First-principles data

| Formula | Symmetry | observed | Method | Volume per atom [Å3/atom] |
|---|---|---|---|---|
| SrEuTi2O6 | Fm-3m | - | SevenNet-l3i5 (machine-learned potential) | 12.2 |
| HfSnS4 | P2/m | - | rVV10 | 23.4 |
| ordered Hf0.5Zr0.5N | C2/m | - | r²SCAN | 11.8 |
| Se | C2 | Se (P21/c): volume = 30.28 Å³/atom (diffraction) | optB88-vdW | 26.9 |